Calculated properties

HISS run on (100) Ca2CrN3 surface (space group P-1), slab thickness = 14.1 Å finished: ionization potential = 3.5 eV
DFT-PBEsol run on (100) Cd4ZnSTe4 surface (space group Imm2), slab thickness = 8.9 Å (remark: doubtful: the cells may differ in a second way, such as a distortion that only some of them made, so their differences needn't come from the stated change) finished: electron affinity = 4.0 eV
HSE06+D3 run on InGeS3 (space group P-31m) finished: lattice constant a = 6.281 Å, lattice constant c = 6.704 Å, density = 4.113 g/cm³, mean distance to the nearest neighbour = 2.306 Å, mean spacing of the layers = 6.704 Å
DFT-r2SCAN run on HfAgZn (space group P4/nmm) finished: lattice constant a = 3.145 Å, lattice constant c = 10.75 Å
DFT-r2SCAN run on YAuGe (space group Cmc2_1) finished: shear modulus (Hill average) = 49.15 GPa, Young's modulus (Hill average) = 126.8 GPa, Poisson's ratio (Hill average) = 0.289, longitudinal speed of sound in a polycrystal = 4.182 km/s, transverse speed of sound in a polycrystal = 2.277 km/s, elastic Debye temperature = 274.4 K [experimental value: YAuGe (P63mc): Debye temperature 289 K (calorimetric, T^3 term of the low-temperature specific heat)]
DFT-HSE06 run on (0001) ScVO3 surface (space group R-3), slab thickness = 9.3 Å finished: ionization potential = 6.3 eV
DFT-r2SCAN run on (110) Ti3TaRu4 surface (space group P4/mmm), slab thickness = 6.5 Å finished: mean distance to the nearest neighbour = 2.609 Å, distance between the film's outermost nuclei = 4.479 Å, shortest distance between two atoms = 2.529 Å
mBEEF run on Mg4Ce2PtNi (space group Pm) finished: magnetic moment = 0.3 μB/atom
r²SCAN+rVV10 run on BaSrCrO4 (space group P21/m), (010) surface, 8.7 Å film finished: largest spin moment on one atom = 1.562 μB
DFT-r2SCAN run on In4N3As (space group P3m1) finished: lattice constant a = 3.687 Å, lattice constant c = 12.41 Å
BEEF-vdW run on Nb3V8Al (space group P3m1), neutral antisite Al on the Nb sublattice (Al_Nb) (next to 1 Al, 3 Nb and 12 V), 36-atom supercell, referenced to the pure elements (remark: doubtful: it includes the strain energy of another functional's geometry) finished: formation energy = 0.4 eV
DFT-r2SCAN run on Nb2Te3 (space group P2_1/m), neutral vacant Te site (Vac_Te) (5-fold site), simulation box of 30 atoms finished: mean outward shift of the defect site's first shell of neighbours = 0.203 Å, largest shift of a host atom = 0.306 Å